Computed values

orthorhombic SrMgAuGa₂ in Imm2; r2SCAN meta-GGA; 11 component of the elastic stiffness tensor in Voigt notation 106 GPa; 12 component of the elastic stiffness tensor in Voigt notation 27.6 GPa; 13 component of the elastic stiffness tensor in Voigt notation 44.6 GPa; 22 component of the elastic stiffness tensor in Voigt notation 102 GPa; 23 component of the elastic stiffness tensor in Voigt notation 49.4 GPa; 33 component of the elastic stiffness tensor in Voigt notation 96.3 GPa
orthorhombic LiAc₄AuO₈ in Cmmm; r2SCAN meta-GGA; average partial charge on lithium by Bader partitioning 0.91 e; average partial charge on gold by Bader partitioning 0.95 e; average partial charge on actinium by Bader partitioning 2.24 e; average partial charge on oxygen by Bader partitioning -1.35 e
trigonal YZnNpO₆ in P-31c; r2SCAN meta-GGA; basal-plane hole effective mass 4.8 m_e; hole effective mass along [001] 6.1 m_e
cubic Cu₃SbSe₄ in P-43m; r2SCAN meta-GGA; unscreened free-carrier plasma energy ħω_p 2.38 eV; solar absorptivity of the opaque material 67 %; visible transmittance T_vis at a film thickness of 10 nm 54 %; mean imaginary dielectric constant ε₂ due to interband transitions at wavelengths of 800 to 2500 nm 9.3
hexagonal LaPd₂Al in P6₃/mmc; r2SCAN meta-GGA; energy width ΔE of the hyperbolic window 0.00 eV; mean imaginary dielectric constant ε₂ due to interband transitions at wavelengths of 800 to 2500 nm 30
hexagonal CaPd₂Ga₃ in P6/mmm; r2SCAN meta-GGA; ρλ along the worst axis 11.6 ×10⁻¹⁶ Ω m²
tetragonal Sr₁₀CuFe₄O₂₀ in I4/m; r²SCAN+U; N(E_F) 0.065 per eV per atom
tetragonal IrGaSn in I4/mmm; r2SCAN meta-GGA; N(E_F) 0.34 per eV per atom
monoclinic Li₂ThSnSe₄ in P2/m; r²SCAN+rVV10; per-atom electron population of the occupied Th(6d) states 2.3; per-atom electron population of the occupied Th(5f) states 0.6; mean energy of the filled thorium 5f states measured from the valence band edge -2.16 eV; per-atom electron population of the occupied Sn(5s) states 1.9; mean energy of the filled tin 5s states measured from the valence band edge -5.41 eV; per-atom electron population of the occupied Sn(5p) states 1.7
orthorhombic FeTe in Cmme; r²SCAN+rVV10; in-plane electron effective mass 1.2 m_e; electron DOS mass m_de 2.1 m_e; conduction band effective density of states N_c at 300 K 7.4e+19 cm^-3; gap to the next-higher conduction band in the same spin channel 0.05 eV; effective hole mass 1.3 m_e; hole effective mass parallel to the layers 0.91 m_e
orthorhombic Rb₂NaU₂O₇ in Cmcm; r²SCAN+U; per-atom electron population of the occupied O(2p) states 4.7; mean energy of the filled oxygen 2p states measured from the valence band edge -2.96 eV
CuC10N2H8Br4 in P-1; r²SCAN+rVV10; effective density of states for holes at T = 300 K 6.3e+20 cm^-3; ΔE to next VB (same spin) 0.66 eV; E_VBM − E_VBM(opposite spin) 0.64 eV
monoclinic LiCoCl₃ in P2₁/m; HSE06 hybrid DFT; computed E_g 4.55 eV
trigonal NiRhSn₂ in P-3m1; r2SCAN meta-GGA; absorption cross section per particle volume (C_abs/V) for a small sphere immersed in water, 400 to 700 nm 20 μm²/μm³; absorption cross section per particle volume (C_abs/V) for a small sphere immersed in water, 700 to 1350 nm 5.8 μm²/μm³
monoclinic RbLiTiS₃ in C2/c; HSE06 hybrid DFT; computed minimum direct band gap 2.14 eV; computed band gap including spin-orbit coupling 2.14 eV
Ba5AgSi2 in I4/mcm; r2SCAN meta-GGA; computed E_g 0.00 eV
rhombohedral AuSn₂Te in R-3m; r²SCAN+rVV10; EFG tensor eigenvalue V_zz for Sn 3.62 ×10²¹ V/m²; asymmetry parameter of the electric field gradient at Sn 0.00; EFG tensor eigenvalue V_zz for Te 3.55 ×10²¹ V/m²; asymmetry parameter of the electric field gradient at Te 0.00
orthorhombic LaAgOS in Pcca; r²SCAN+SOC; hole-band spin splitting 0.00 meV; valence-band spin-splitting strength α_v 0.00 eV Å; SOC-induced conduction-band spin splitting 0.00 meV; spin-splitting coefficient α_CB 0.00 eV Å
litharge (PbO); HSE06 hybrid DFT; computed minimum direct band gap 3.23 eV; computed band gap including spin-orbit coupling 1.84 eV; computed minimum vertical band gap in the presence of SOC 3.04 eV [measured: smallest direct gap 2.84 eV (300 K, optical absorption), band gap 1.8 eV (tetragonal alpha-PbO (litharge), single crystal, reflectivity)]
SrCuGaAl in R3m; r2SCAN meta-GGA; reflectance at 450 nm 48 %; reflectance at 550 nm 42 %; reflectance at 633 nm 47 %; reflectance at 650 nm 48 %
monoclinic K₂TlLaF₈ in P2/m; r2SCAN meta-GGA; Tl–F nearest-neighbor distance 2.27 angstrom; La–F nearest-neighbor distance 2.40 angstrom; K–F nearest-neighbor distance 2.63 angstrom
monoclinic CaN₂I₂ in C2/m; r²SCAN+rVV10; hole effective mass along the a axis 0.85 m_e; hole effective mass along the b axis 0.94 m_e
orthorhombic ThCoGe in Cmcm; r2SCAN meta-GGA; mean Bader basin volume V_Bader of Th 22.4 Å^3; mean Bader basin volume V_Bader of Co 16.5 Å^3; mean Bader basin volume V_Bader of Ge 20.8 Å^3
tetragonal LuOAt in P4/nmm; r²SCAN+rVV10; ab-plane effective electron mass 1.3 m_e; electron effective mass along c 2.8 m_e
TbCrB4 in Pbam; r2SCAN meta-GGA; formation energy -0.70 eV atom⁻¹
tetragonal RhPdAl₂ in P4/mmm; r2SCAN meta-GGA; energy width ΔE of the hyperbolic window 0.00 eV; mean imaginary dielectric constant ε₂ due to interband transitions at wavelengths of 800 to 2500 nm 21
Fr2RuF6 in P-3m1; r2SCAN meta-GGA; ab-plane effective electron mass 40 m_e
rhombohedral Sc₃RhS₆ in R-3; r2SCAN meta-GGA; slope of E_g versus pressure -18.8 meV/GPa; computed derivative of the band gap with respect to ln V 1.43 eV; bulk modulus (K) 76.1 GPa
orthorhombic Sr₂IrPdIn₄ in Amm2; r2SCAN meta-GGA (remark: metallic, and in good metals electrons carry most of the heat); K/G 1.99; longitudinal speed of sound 3.45 km/s; S-wave velocity V_S 1.89 km/s; average elastic wave velocity v_m 2.11 km/s; Debye temperature θ_D 216 K; κ_min 0.48 W/mK
trigonal MgHf₂P₃ in P-3m1; r2SCAN meta-GGA; absorption cross section per particle volume (C_abs/V) for a small sphere immersed in water, 400 to 700 nm 11 μm²/μm³; absorption cross section per particle volume (C_abs/V) for a small sphere immersed in water, 700 to 1350 nm 8.8 μm²/μm³
monoclinic RbCoPuCl₆ in C2; r²SCAN+U+rVV10; ΔE to next VB (same spin) 0.15 eV; E_VBM − E_VBM(opposite spin) 2.11 eV
cubic Sr₂Ca₆Ni in Fm-3m; r2SCAN meta-GGA; reflectance at 450 nm 60 %; reflectance at 550 nm 69 %; reflectance at 633 nm 68 %; reflectance at 650 nm 68 %